Within HSE06@PBE, the ordered Hf₀.₅Zr₀.₅O₂ (100) surface (#65) (thickness t = 13.7 Å) is found to have a theoretical min. direct gap of 5.666 eV.

the ordered Ga₀.₅Al₀.₅P₀.₅Sb₀.₅ (112̄0) surface (#156) (thickness t = 8.2 Å) was studied in PBEsol, where its theoretical min. direct gap equals 1.239 eV.

Within HSE06@PBE, a (0001)-oriented surface of Ga₂Se₃ (digallium triselenide) (#178) (thickness t = 9.6 Å) is found to have a theoretical band gap Eg of 2.10 eV. In the lab, bulk Ga2Se3 (β, Cc) shows a band gap of 1.98 eV (300 K, indirect, optical absorption).

ordered Hf₀.₅Ti₀.₅Si (#31) was studied in LDA, where its density of states within about 0.2 eV of the Fermi energy equals 0.274 states/eV per atom.

Within r²SCAN+rVV10, an ultrathin sheet of rhombohedral antimony(III) selenide (2-layer stack) is found to have a theoretical band gap Eg of 0.41 eV. Experimentally, bulk Sb2Se3 (phase not stated) has a band gap of 1.2 eV (direct, approximate).

the Fe3 Mn1 (010) surface (#65) (thickness t = 3.9 Å) was studied in PBEsol (remark: doubtful), where its density of states within about 0.2 eV of the Fermi energy equals 0.995 states/eV per atom, its spin polarization around the Fermi energy equals -10.13 % and its largest atomic spin magnetic moment equals 2.509 Bohr magnetons.

the Mg2 Si2 Zn1 (001) surface (#13) (thickness t = 6.7 Å) was studied in PBEsol (remark: doubtful), where its density of states within about 0.2 eV of the Fermi energy equals 0.253 states/eV per atom.

Ta₂O₅ (tantalum(V) oxide) (#65) was studied in r²SCAN, where its ΔHf equals -3.07 eV per atom. When Ta2O5 (phase not stated) is measured, the formation enthalpy is -2031.8 kJ/mol.

Within PBE+D3(BJ), an ultrathin sheet of Hf1 S4 V1 (#12) (2-layer stack) is found to have a density of states within about 0.2 eV of the Fermi energy of 0.441 states/eV per atom, a spin polarization around the Fermi energy of 89.22 % and a largest atomic spin magnetic moment of 0.931 Bohr magnetons.

ordered InP₀.₅As₀.₅ (#122) was studied in PET-OMat-S (machine-learned potential), where its ΔHf equals -0.23 eV per atom.

Within PBE, an ultrathin sheet of BP (boron monophosphide) (#194) (2-layer stack) is found to have a theoretical band gap Eg of 0.51 eV. Experimentally, bulk BP (F-43m) has a band gap of 2.0 eV (298 K).

Within PET-OMat-S (machine-learned potential), the C54 titanium digermanide (010) surface (thickness t = 4.3 Å) is found to have a γ_surf of 1.36 J/m².

Within PBEsol, a neutral vacancy on the Hf sublattice (VHf) (site 1 of 3) in ordered Hf₀.₇₅Zr₀.₂₅O₂ (#1) (pure-element reservoirs, 36-atom supercell) is found to have an E_f of 17.60 eV.

A neutral Ir-on-I antisite in La2Ir2I (P63/mmc) (30-atom cell, from the pure elements) was studied in PET-OMat-S (machine-learned potential), where its E_f equals 3.26 eV.

Li1 Sb1 Se2 (#129) was studied in PBE+D3, where its softest optical mode frequency at q = 0 (negative if unstable) equals 20.30 1/cm.

Within PBEsol, a Fe-on-Ge substitution (FeGe) in rutile germanium oxide (Fe doping level: 25%) is found to have a lattice parameter a of 4.385 Å, a c-axis lattice parameter of 2.890 Å, a doped-site bond distance d_avg, averaged over the 6 nearest neighbours of 1.869 Å and a volume change per atom of -1.735 %.

Pt2GeSi (Pm) was studied in PBE, where its density of states within about 0.4 eV of the Fermi energy equals 0.258 states/eV per atom.

ordered GaTe₀.₅Se₀.₅ (#160) was studied in HSE06@PBE, where its theoretical band gap Eg equals 0.70 eV. When GaTe0.5Se0.5 (alloy, monoclinic, C2/m) is measured, the band gap is 1.8 eV (nanostructure, photoluminescence).

A neutral Ag-on-Mo antisite (AgMo) (14-fold site) in Ag1 Mo3 (#10) (24-atom host supercell, Mo-rich regime) was studied in PET-MAD-S 1.6 (machine-learned potential), where its E_f equals -0.12 eV.

the Pb6 S5 Se1 (110) surface (#10) (thickness t = 7.4 Å) was studied in BLYP (remark: doubtful: it includes the strain energy of another functional's geometry), where its γ_surf equals 0.31 J/m².

Within PET-OMat-S (machine-learned potential), zinc-blende indium(III) antimonide (#216) is found to have a bulk elastic modulus of 37 GPa. In experiments on InSb (F-43m), the bulk modulus is 46.9 GPa (298 K, from single-crystal elastic constants).

Al2 Bi1 O6 Sc1 (#146) was studied in SCAN, where its ΔHf equals -2.92 eV per atom.

A neutral vacancy on the Zn sublattice (VZn) in ZnTe (zinc telluride) (#119) (32-atom supercell at +1.6% equibiaxial strain parallel to (001), Te-rich growth conditions) was studied in PBEsol+D3 (remark: doubtful: it includes the strain energy of another functional's geometry), where its E_f equals 1.54 eV.

Within PBE, rock-salt scandium mononitride is found to have a density of states within about 0.4 eV of the Fermi energy of 0.034 states/eV per atom.

Within PBEsol, Sn substituting for Sb (site 2 of 2) in beta-Sb2Te3 (C2/m) (1 in 12) is found to have a density of states within about 0.4 eV of the Fermi energy of 0.578 states/eV per atom.

Within WC, P substituting for S (site 4 of 4) in MgCd2S2Se (P3m1) (6.25% P) (remark: doubtful: the moment doesn't fit the electron count, so bands are partly filled on this k-mesh) is found to have a total magnetization of the cell of 0.796 Bohr magnetons and a largest atomic spin magnetic moment of 0.402 Bohr magnetons.

Within PBEsol, a neutral vacancy on the Zn sublattice (VZn) (site 2 of 2) in Mg1 O3 Zn2 (#12) (24-atom host supercell) is found to have a mean outward NN displacement Δr around the defect of 0.114 Å and a max. displacement of host atoms of 0.129 Å.

A neutral vacancy on the Li sublattice (VLi) in As1 Li1 N4 Na1 P1 (#82) (32-atom host supercell) was studied in r²SCAN+D4, where its theoretical maximum bandgap in the neighbourhood of the Fermi energy equals 4.463 eV and its theoretical E_gap (HOMO-LUMO) equals 0.000 eV.

Within optB88-vdW, NaLiTaNbO6 (R3) is found to have a reciprocal of the direction-averaged inverse hole effective mass of 2.453 m0.

TaW2HfSe8 (P-6m2) was studied in PBE+D3(BJ), where its density of states within about 0.4 eV of the Fermi energy equals 0.307 states/eV per atom.

Within r²SCAN+D3(BJ), a neutral Mo vacancy (site 4 of 4) in Mo4SSe7 (P3m1) (36-atom cell) (remark: doubtful: the moment doesn't fit the electron count, so bands are partly filled on this k-mesh) is found to have a total magnetization of the cell of 0.750 Bohr magnetons and a largest atomic spin magnetic moment of 0.131 Bohr magnetons.

Within PBEsol, Ta3CP2 (R32) is found to have a V/N of 14.2 Å^3/atom.